Task: estimate the DFT-r2SCAN result for Ti₂Fe₄BeAl (112) (space group P4/mmm, tetragonal).
Answer: electron work function 4.2 eV

Task: estimate the r2SCAN+rVV10 result for CsTaS₂ (space group P6₃/mmc, hexagonal).
Answer: magnetic moment per atom 0.0 μB/atom

Q: What does DFT-r2SCAN give for PbTa2O7 (space group C2/c)?
A: The volume per atom is 13 Å³/atom.

Task: estimate the DFT-r2SCAN result for Ta₃Be₂Si (space group Fd3̄m, cubic).
Answer: volume per atom 14 Å³/atom

Q: What does DFT-HSE06 give for SrZnO₂ (space group Pnma, orthorhombic)?
A: The calculated smallest valence-to-conduction band separation at the same k-point is 3.85 eV, the density is 5.57 g cm⁻³ and the energy above the convex hull of competing phases is 0 meV per atom.
When SrZnO2 (Pnma) is measured, the band gap is 3.95 eV (nanostructure, optical absorption edge).

Q: What does DFT-r2SCAN give for Ho₂Ge₂O₇ (001) (space group P4₁2₁2, tetragonal)?
A: The surface formation energy is 1.2 J m⁻².

Q: What does DFT-r2SCAN give for La₃AlTe₆ (space group P2₁2₁2, orthorhombic)?
A: The magnetic moment per atom is 0.0 μB/atom.

Q: What does a fit to the RPA's screening (on r2SCAN's bands) give for Cu₃PSe₂S₂ (space group Pc, monoclinic)?
A: The inverse screening radius is 1.28 Å⁻¹.